DFT results

Q: What does MS1 give for tetragonal NbCo4Al5 in P4/mmm, No. 123?
A: The calculated energy gap is 0.00 eV.

Q: What does r²SCAN give for a neutral Se vacancy in YTlSeTe in P-6m2 (32-atom cell)?
A: The calculated largest Eg near the Fermi energy is 0.625 eV and the calculated E_LUMO − E_HOMO is 0.429 eV.

Task: estimate the DFT-LDA result for a (11-20)-oriented rhombohedral InGaAl3Sb5 surface in R3m, No. 160 (d_slab = 4.4 Å).
Answer: VBM depth below vacuum 5.09 eV

Q: What does GFN1-xTB (tight binding) give for monoclinic Bi2Te2Se in Cm, No. 8?
A: The G_VRH is 18.20 GPa, the E_Hill is 48.92 GPa, the mixing energy relative to Bi2Te3 and Bi2Se3 in the R3m structure is 3.715 meV per atom and the Hill-averaged Poisson ratio is 0.344.

Q: What does mBEEF give for gallium on the silver site (Ga_Ag) in 3R-silver indium oxide (1 of 7 replaced)?
A: The calculated largest Eg near the Fermi energy is 0.521 eV and the calculated E_LUMO − E_HOMO is 0.521 eV.
Experiment gives AgInO2 (R-3m) an optical gap of 2.1 eV (from a Tauc plot, at an unstated temperature, by diffuse reflectance, on a powder).

Task: estimate the r²SCAN result for a neutral Ca vacancy (site 2 of 2) in CaF2 in P-62m (27-atom cell).
Answer: total spin magnetic moment of the cell 2 μB and largest local magnetic moment (spin contribution) 0.323 μB

Task: estimate the PET-MAD-S 1.6+D3(BJ) (machine-learned potential) result for monoclinic In6GaP3Sb4 in Cm, No. 8.
Answer: G_VRH 25.19 GPa, E_Hill 65.06 GPa, max. Γ phonon freq. (computed cell) 321.7 cm-1, Hill-averaged Poisson ratio 0.292, theoretical Vickers hardness (Hv, empirical model) 3.803 GPa and longitudinal sound velocity vl (polycrystalline) 3.969 km s⁻¹

Task: estimate the HSE12s result for monoclinic CoNiInSb in P21, No. 4.
Answer: DOS within ~0.2 eV of EF 0.325 states/eV per atom

Task: estimate the r²SCAN result for a neutral lead-on-tellurium antisite defect (Pb_Te) (site 1 of 2) in trigonal Pb3SSeTe in P3m1, No. 156 (periodic cell with 36 atoms).
Answer: mean outward NN displacement Δr around the defect 0.006 Å and maximum atomic displacement in the host lattice 0.060 Å

Q: What does LDA+U give for antimony on the vanadium site (Sb_V) in cubic Cs2VF6 in Fm-3m, No. 225 (1 of 4 replaced)?
A: The total spin magnetic moment of the cell is 4 μB and the largest local magnetic moment (spin contribution) is 1.301 μB.

Q: What does r2SCAN+rVV10 give for a neutral iron vacancy (V_Fe) in orthorhombic ferrous dititanate in Cmcm, No. 63 (48-atom supercell, referenced to the pure elements)?
A: The defect formation enthalpy ΔHf is 0.70 eV.

Task: estimate the r²SCAN result for Ti2Ir2SiGe in P-6m2.
Answer: bulk modulus 216 GPa

Task: estimate the r2SCAN+SOC result for cubic IrRhZnGa in F-43m, No. 216.
Answer: DOS within ~0.4 eV of EF 0.268 states/eV per atom

Q: What does DD-r2SCANH give for orthorhombic ZnInAlO4 in Cmcm, No. 63?
A: The calculated largest Eg near the Fermi energy is 4.706 eV and the calculated E_LUMO − E_HOMO is 4.706 eV.

Q: What does r²SCAN give for cadmium on the gold site (Cd_Au) (next to 7 Al) in trigonal CoAu3Al6 in P3m1, No. 156 (1 of 12 replaced)?
A: The DOS within ~0.4 eV of EF is 0.236 states/eV per atom.

Q: What does r²SCAN give for a (100)-cut slab of Al2BP3 (ca. 7 Å thick, in the ordered crystal's own setting, outermost P sites occupied by N)?
A: The VBM depth below vacuum is 4.91 eV.

Task: estimate the r²SCAN result for orthorhombic Ti2Pt2InBi in Fdd2, No. 43.
Answer: lattice parameter along the a axis 8.848 Å, lattice parameter b 8.851 Å and cell length c 12.56 Å

Task: estimate the HSE12 result for monoclinic Ba2Cd2Sb3 in C2/m, No. 12.
Answer: calculated largest Eg near the Fermi energy 0.650 eV and calculated E_LUMO − E_HOMO 0.650 eV

Task: estimate the PET-OMat-S (machine-learned potential) result for tetragonal Co3Ga2 in P4/mmm, No. 123.
Answer: G_VRH 60.53 GPa, E_Hill 162.5 GPa, elastic constant C11 212.4 GPa, elastic constant C12 141.8 GPa, elastic constant C13 160.9 GPa and elastic constant C33 197.0 GPa

Q: What does HISS give for the (100) surface of Ti2Te3 in C2/m (12.0 Å film) (remark: doubtful)?
A: The EA is 4.27 eV.

Task: estimate the r²SCAN result for MgGa2SnN4 in Pmm2.
Answer: median ħω of optical transitions 6.762 eV

Task: estimate the GGA-PBEsol result for hexagonal CaLaPd4Ga2 in P-6m2, No. 187.
Answer: bulk modulus 80 GPa

Task: estimate the HSE result for a (11-20)-oriented rhombohedral YNi2Ga surface in R-3m, No. 166 (d_slab = 12.3 Å) (remark: doubtful: it includes the strain energy of another functional's geometry).
Answer: surface energy per unit area 1.62 J/m²

Task: estimate the WC result for Ge substituting for C (site 1 of 3) in 6H-SiC in P63mc (4.17% Ge).
Answer: calculated largest Eg near the Fermi energy 0.435 eV and calculated E_LUMO − E_HOMO 0.435 eV
When undoped SiC (6H, P63mc) is measured, the band gap is 2.86 eV (298 K, indirect).